{"formula": "monoclinic C₆H₈Cl₂N₂Ni", "sg": "P2/c, no. 13", "xc": "rVV10", "volume per atom [A^3/atom]": 10.8}
{"formula": "tetragonal Fe₇Pd₉", "sg": "I4/mmm, no. 139", "xc": "GGA-PBEsol", "remark": "not the ground state", "volume per atom [A^3/atom]": 13.4}
{"formula": "anti-K2NiF4-type Br₂K₄O", "case": "+2% uniaxial strain along [110]", "measured": "unstrained Br2K4O (I4/mmm): volume 31.25 Å³/atom (diffraction)", "xc": "PET-MAD-S 1.6 (machine-learned potential)", "volume per atom [A^3/atom]": 31.7}
{"formula": "trigonal AsB₂P₃Sb₂", "sg": "P3m1, no. 156", "xc": "PET-MAD-S 1.6 (machine-learned potential)", "volume per atom [A^3/atom]": 18.7}
{"formula": "tetragonal CuMn₃P₄Sr₂", "sg": "P-4m2, no. 115", "xc": "r²SCAN", "volume per atom [A^3/atom]": 19.0}
{"formula": "rhombohedral Pb₄Si₃", "sg": "R3m, no. 160", "xc": "SevenNet-0 (machine-learned potential)", "volume per atom [A^3/atom]": 32.2}
{"formula": "monoclinic CuLi₂NiO₄", "sg": "P2/m, no. 10", "xc": "BEEF-vdW", "volume per atom [A^3/atom]": 9.0}
{"formula": "tetragonal CrZr₈", "sg": "I4/mmm, no. 139", "xc": "MACE-MPA-0 (machine-learned potential)", "volume per atom [A^3/atom]": 22.2}
{"formula": "rhombohedral Cu₂Mg₄Pd", "sg": "R-3m, no. 166", "xc": "GGA-PBEsol", "volume per atom [A^3/atom]": 17.0}
{"formula": "tetragonal ordered Zr₀.₈Ti₀.₂Zn", "sg": "P4/mmm, no. 123", "xc": "GGA-PBEsol", "volume per atom [A^3/atom]": 17.3}
{"formula": "RePd5", "sg": "Cmmm", "xc": "PET-OMat-S (machine-learned potential)", "volume per atom [A^3/atom]": 15.1}
{"formula": "tetragonal NbSn₂TaY₂", "sg": "P-4m2, no. 115", "xc": "r²SCAN", "volume per atom [A^3/atom]": 23.9}
{"formula": "monoclinic GeIrPtSi", "sg": "Pm, no. 6", "xc": "rev-vdW-DF2", "volume per atom [A^3/atom]": 15.6}
{"formula": "monoclinic Ge₅Sn", "sg": "Cm, no. 8", "case": "at 2 GPa", "xc": "r²SCAN", "volume per atom [A^3/atom]": 24.0}
{"formula": "cubic Re₃Si", "sg": "Fm-3m, no. 225", "xc": "HISS", "volume per atom [A^3/atom]": 13.7}
{"formula": "monoclinic Hf₂S₅Se₃Zr₂", "sg": "Pm, no. 6", "xc": "rev-vdW-DF2", "volume per atom [A^3/atom]": 23.3}
{"formula": "HfTe", "sg": "I41md", "xc": "CHGNet 0.3.0 (machine-learned potential)", "remark": "doubtful: it relaxed to a cell whose proportions differ from the given one's by over 8%", "volume per atom [A^3/atom]": 24.2}
{"formula": "Rb5CuBiP", "sg": "R3m", "xc": "GGA-PBEsol", "volume per atom [A^3/atom]": 36.3}
{"formula": "tetragonal CS₂", "sg": "P4₂/mnm, no. 136", "case": "at 1 GPa", "xc": "HSE06+D3", "volume per atom [A^3/atom]": 25.8}
{"formula": "monoclinic Pb₂Te₅", "sg": "C2/m, no. 12", "xc": "GGA-PBEsol", "volume per atom [A^3/atom]": 34.0}
{"formula": "tetragonal Bi₂MgSn", "sg": "I-42d, no. 122", "case": "at 6 GPa", "xc": "TPSS", "volume per atom [A^3/atom]": 33.5}
{"formula": "Ag2CdSiSe2Te2", "sg": "Fmm2", "case": "-1% biaxial strain in the (001) plane", "xc": "r²SCAN", "volume per atom [A^3/atom]": 28.4}
{"formula": "tetragonal FeGaY", "sg": "P4/nmm, no. 129", "case": "-2% biaxial strain in the (110) plane", "xc": "rMS-RPBEl", "volume per atom [A^3/atom]": 18.5}
{"formula": "tetragonal Pb₅S₃Se₃Sn", "sg": "P4/mmm, no. 123", "xc": "PET-MAD-S 1.6 (machine-learned potential)", "volume per atom [A^3/atom]": 27.8}